Computed values

Within DFT-HSE06, a two-dimensional (2D) nanosheet of HfZrSnSe6 is found to have a calculated Eg of 0.77 eV.

A two-dimensional (2D) nanosheet of GaTe was studied in r2SCAN+D3(BJ) (remark: doubtful), where its hole eff. mass (directional harmonic avg.) equals 2.103 m_0.

TaSiC2 (space group P3m1) was studied in WC, where its N(E) within ~0.2 eV of EF equals 0.487 states/eV per atom and its mean magnitude of the group velocity on the Fermi surface equals 3.317 10⁵ m/s.

CrH2 (space group #225) was studied in DFT-PBEsol (remark: not the ground state), where its N(E) within ~0.2 eV of EF equals 0.643 states/eV per atom, its mean magnitude of the group velocity on the Fermi surface equals 3.239 10⁵ m/s, its spin polarization near the Fermi level equals -3.15 % and its (ρλ)_avg over directions equals 4.922 10⁻¹⁶ Ω m².

When unstrained WO2Cl2 (Cc) is measured, the band gap is 2.8 eV (UV-vis diffuse reflectance). WO2Cl2 (space group #26) (under uniaxial strain of -3% in the [100] direction, other dimensions fixed) was studied in PBE0@PBE, where its calculated Eg equals 3.94 eV.

Within DFT-PBEsol, In2GaSb3 (space group #119) is found to have a frequency of the lowest Γ-point optical mode (negative values denote imaginary frequencies) of 32.91 cm-1.

NbSbI (space group #156) was studied in PBE+D3(BJ) (remark: doubtful), where its N(E) within ~0.2 eV of EF equals 0.869 states/eV per atom.

In the lab, AuTe2I (Pmma) shows a = 12.579, b = 4.056, c = 4.741 Å (diffraction, on the paper's own axes). Within DFT-r2SCAN, AuTe2I (space group #51) (biaxial ε∥ = +2.4%, (001) plane) is found to have an a-axis length of 13.30 Å, a b-axis length of 4.192 Å, a c lattice constant of 4.705 Å, a mass density of 7.332 g/cm³, a nearest-neighbor distance averaged over all atoms of 2.925 Å and a shortest center-to-vertex distance in the I coordination polyhedron of 3.500 Å.